1. In5SnAs3Te (P1): PET-OMat-S (machine-learned potential) energy of formation -0.19 eV/atom
2. WFr2Br6 (Fm-3m, No. 225): GGA-PBEsol energy of formation -1.18 eV/atom
3. hexagonal uranium disilicide: r²SCAN (remark: doubtful: it includes the strain energy of another functional's geometry) energy of formation -0.37 eV/atom; vs experiment: USi2 (phase not stated): formation enthalpy = -129.8 kJ/mol (298 K)
4. Ag2Te2S (C2/m): HSE (remark: doubtful: it includes the strain energy of another functional's geometry) energy of formation 0.01 eV/atom
5. Pt3NiO8 (R-3m), sheet, 1 layer: HSE (remark: doubtful: it includes the strain energy of another functional's geometry) energy of formation -0.49 eV/atom
6. AlPdSrBa (R3m, No. 160): GGA-PBEsol energy of formation -0.44 eV/atom
7. Ti3ZrMg4O12 (P-1, No. 2): optPBE-vdW (remark: doubtful: it includes the strain energy of another functional's geometry) energy of formation -3.17 eV/atom
8. CoHfSi (I4/mmm, No. 139): mBEEF (remark: doubtful: it includes the strain energy of another functional's geometry) energy of formation -0.74 eV/atom
9. LaRhGe (C2/m): GGA-PBEsol energy of formation -0.87 eV/atom
10. CdPt10SbSi2 (I4/mmm, No. 139): HSE energy of formation -0.63 eV/atom
11. ordered Cs0.5Rb0.5Hg (P-1, No. 2): PET-MAD-S 1.6 (machine-learned potential) energy of formation -0.23 eV/atom
12. MgAgInSe2S (Cm): SCAN (remark: doubtful: it includes the strain energy of another functional's geometry) energy of formation -0.81 eV/atom
13. SnInAg (F-43m, No. 216): HSE (remark: doubtful: it includes the strain energy of another functional's geometry) energy of formation 0.02 eV/atom
14. Tl2SnF2Br3Cl (Cm): r²SCAN+rVV10 energy of formation -1.58 eV/atom
15. Zn3YN3 (P63/mmc, No. 194): GGA-PBEsol energy of formation -0.55 eV/atom
16. ZrP2O6F2 (P-3m1, No. 164): LDA (remark: doubtful: it includes the strain energy of another functional's geometry) energy of formation -3.08 eV/atom
17. Ta4CoP (P4/mcc): SevenNet-l3i5 (machine-learned potential) energy of formation -0.49 eV/atom
18. Al2NiCo5Nb4 (Amm2, No. 38): MACE-MPA-0 (machine-learned potential) energy of formation -0.33 eV/atom
19. PbSn3Os4V4Li4 (P-43m, No. 215): r²SCAN energy of formation -0.17 eV/atom
20. InAlZn2Rh2Ir2 (P-42m, No. 111): r²SCAN+SOC (remark: doubtful: it includes the strain energy of another functional's geometry) energy of formation -0.51 eV/atom
21. Rh8V (I4/mmm, No. 139): WC (remark: doubtful: it includes the strain energy of another functional's geometry) energy of formation -0.18 eV/atom
22. Ni3Co5Ru2 (P3m1, No. 156): PET-OMat-S (machine-learned potential) energy of formation 0.10 eV/atom
23. Ba3SrS2H4 (Cm): r²SCAN energy of formation -1.33 eV/atom
24. InSbTe2S (Cm, No. 8): LDA energy of formation -0.28 eV/atom
25. Al6ZnMgEu2 (C222, No. 21): HSE energy of formation -0.28 eV/atom
26. Sc6As2PSb2Bi (C2/m, No. 12): SCAN (remark: doubtful: it includes the strain energy of another functional's geometry) energy of formation -1.26 eV/atom
27. ZrHf3N3 (R3m, No. 160): GGA-PBEsol energy of formation -1.63 eV/atom
28. AlMoNbTi (P4mm, No. 99): GGA-PBEsol energy of formation -0.28 eV/atom
29. Hg19Rb5 (I4/m, No. 87): PET-OMAD-S (machine-learned potential) energy of formation -0.21 eV/atom
30. GaRbP (C2/m, No. 12): rMS-RPBEl (remark: doubtful: it includes the strain energy of another functional's geometry) energy of formation -0.33 eV/atom
31. ordered Hf0.5Ti0.5O2 (I41md, No. 109): TPSS (remark: doubtful: it includes the strain energy of another functional's geometry) energy of formation -3.29 eV/atom; vs experiment: HfTiO4 (orthorhombic alpha-PbO2 type, disordered, Pbcn): formation enthalpy = -2034 kJ/mol (powder, 298 K, oxide-melt solution calorimetry with tabulated oxide enthalpies)
32. InAlB4N2Sb4 (Cm, No. 8): GGA-PBEsol energy of formation 0.09 eV/atom